Simulation summary

At the SevenNet-l3i5 (machine-learned potential) level, rock-salt TmN shows a bulk modulus of 172 GPa.
At the DFT-PBEsol level, Th2SbO2I (P4mm) (on the lattice of Th2AsO2I) shows a bulk modulus of 82 GPa.
According to SevenNet-l3i5 (machine-learned potential), ordered In₀.₇₅Al₀.₂₅N (P3m1) has a bulk modulus of 139 GPa.
According to PET-OMat-S (machine-learned potential), kesterite ZnCu₂SiSe₄ has a bulk modulus of 63 GPa.
According to spline MEAM (force field), Ti (Fm-3m) has a bulk modulus of 99 GPa. When Ti (P63/mmc) is measured, the bulk modulus is 104 GPa (293 K).
At the MACE-MPA-0 (machine-learned potential) level, Co₃RuSi₈ (Cmmm) shows a bulk modulus of 173 GPa.
At the DFT-PBEsol level, h-ScN (P6₃/mmc) shows a bulk modulus of 170 GPa. In the lab, ScN (Fm-3m) shows a bulk modulus of 221 GPa (powder, synchrotron XRD in a diamond anvil cell to 53.9 GPa).
At the DFT-PBE level, LiSr3TaO6 (R-3c) shows a bulk modulus of 91 GPa.
At the SevenNet-0 (machine-learned potential) level, LiBaBi (P-62m) shows a bulk modulus of 25 GPa.
At the MACE-MPA-0 (machine-learned potential) level, Hf3CrN4 (C2/m) shows a bulk modulus of 216 GPa.
At the PET-OMAD-S (machine-learned potential) level, Ag₂TiBaSb₄ (P4mm) shows a bulk modulus of 56 GPa.
At the DFT-PBE level, NbLiCl₆ (R-3) shows a bulk modulus of 14 GPa.
According to DFT-PBEsol, LuYSi₂O₇ (C2) has a bulk modulus of 148 GPa.
At the DFT-r2SCAN level, B2 RuSi shows a bulk modulus of 283 GPa.
According to DFT-PBE, Ag (Fm-3m) has a bulk modulus of 85 GPa. Measurements on Ag (Fm-3m) find a bulk modulus of 101 GPa.
According to DFT-PBEsol, CsCl-type AlPt has a bulk modulus of 200 GPa.